Simulation summary

r²SCAN run on Fr2Rb2Ag4Te3Se (space group Cm) finished: formation energy = -0.76 eV per atom
r²SCAN run on CdHgZn4Se2Te4 (space group P2, No. 3) (remark: doubtful: the cell and its end members may not have kept one structure) finished: energy of mixing ΔE_mix (reference states: CdZn2SeTe2 and HgZn2SeTe2, both in space group P2) = 0.096 meV per atom
r2SCAN+SOC run on Ta2Ti2CN (space group P-3m1) finished: formation energy = -1.07 eV per atom
GGA-PBEsol run on HfTa2AlC4 (space group Pmmm, No. 47) finished: atomic volume = 10.9 Å³/atom
AM05 run on Hf2ZnN (space group P6_3/mmc, No. 194) finished: density of states N(E) averaged over approximately E_F ± 0.2 eV = 0.390 states/eV per atom
optPBE-vdW run on NiInGe (space group F-43m, No. 216) (remark: without LO-TO splitting) finished: ω_max(Γ) = 176 1/cm
GGA-PBEsol run on Na2GeSeTe (space group P2_1/m, No. 11) (remark: without LO-TO splitting) finished: ω_max(Γ) = 258 1/cm
DD-PBE0 run on AgNa2BiBr6 (space group R3, No. 146), with the lattice vectors of KNa2BiBr6 finished: computed direct gap E_g,dir = 4.517 eV
EAM (force field) run on MoCu2 (space group P6/mmm, No. 191) finished: atomic volume = 13.9 Å³/atom
DD-RSH-CAM run on chalcopyrite magnesium silicon nitride, +2% equibiaxial strain in (001) finished: computed direct gap E_g,dir = 5.882 eV; vs measured: MgSiN2 (Pna21): smallest direct gap 6.35 eV (film, optical transmittance)
SG4 run on ordered Cd0.875Zn0.125Te (space group P3m1, No. 156) finished: formation energy = -0.33 eV per atom
r²SCAN run on W5Ru3 (space group Cmmm) finished: formation energy = 0.10 eV per atom
HSE run on In5AlSb5As (space group P3m1) (remark: doubtful: it includes the strain energy of another functional's geometry) finished: formation energy = -0.24 eV per atom
HISS run on hexagonal FeGe (space group P6/mmm) finished: lowest zone-centre optic mode frequency (negative when imaginary) = 91.78 1/cm
rev-vdW-DF2 run on HfSnS4 (space group Cm, No. 8) finished: atomic volume = 22.8 Å³/atom
r²SCAN run on BaCa2Mg (space group P4/mmm, No. 123) finished: density of states N(E) averaged over approximately E_F ± 0.2 eV = 1.248 states/eV per atom, mean Fermi velocity ⟨v_F⟩ = 2.888 10⁵ m/s, direction-averaged ω_p = 3.442 eV, in-plane Drude plasma frequency = 3.462 eV, c-axis Drude plasma frequency = 3.404 eV, direction-averaged resistivity scaling figure of merit (ρ_0λ) = 17.69 10⁻¹⁶ Ω m²